Simulation summary

PBE+U gives TiFeO2F2 [C2/c] a maximum site-projected spin moment of 3.750 μ_B.

Measurements on FeLiO2 (tetragonal, I41/amd) find an ordered moment of 4.5 μB (for Fe, 77 K). DFT-PBE gives FeLiO₂ [#141] a maximum site-projected spin moment of 3.756 μ_B.

DFT-r2SCAN gives Co₂Si [#225] (AFM, alternating (111) planes) a maximum site-projected spin moment of 0.490 μ_B.

In the lab, NiAs2O6 (P-31m) shows an ordered moment of 2.11 μB (for Ni, neutron powder diffraction). DFT-PBE predicts that NiAs2O6 [P-31m] has a maximum site-projected spin moment of 1.656 μ_B.

PBE+U gives CrKRb₂F₇ [#127] a maximum site-projected spin moment of 2.000 μ_B.

PBE+U predicts that VAsO₄F [#15] has a maximum site-projected spin moment of 1.030 μ_B.

revPBE gives Fe₂CaS₄ [#141] a maximum site-projected spin moment of 1.463 μ_B.

DFT-PBEsol predicts that a two-dimensional (2D) nanosheet of ScFeO₂Cl₂ (remark: not the ground state) has a maximum site-projected spin moment of 3.841 μ_B.

DFT-PBE gives Mn₂SrBaO₆ [#187] (remark: not the ground state) a maximum site-projected spin moment of 2.721 μ_B.

r²SCAN+rVV10 predicts that Al₂YbGdO₆ [#164] (external pressure of 5 GPa) (remark: 4f moments left out) has a maximum site-projected spin moment of 6.739 μ_B.

DFT-PBEsol predicts that Co₂EuP₂ [#139] has a maximum site-projected spin moment of 6.392 μ_B.

PBE+U predicts that Mg4GdZn2Al6 [Immm] has a maximum site-projected spin moment of 6.950 μ_B.

DFT-r2SCAN gives Mg2Mn9GaO16 [R3m] a maximum site-projected spin moment of 4.420 μ_B.

DFT-r2SCAN gives Cr₄InAuS₈ [#216] a maximum site-projected spin moment of 2.720 μ_B.

LDA+U gives FeAgC₂O₆ [#148] (remark: not the ground state) a maximum site-projected spin moment of 4.228 μ_B.

DFT-PBE gives In₂Ni₄Rb [#140] a maximum site-projected spin moment of 0.000 μ_B.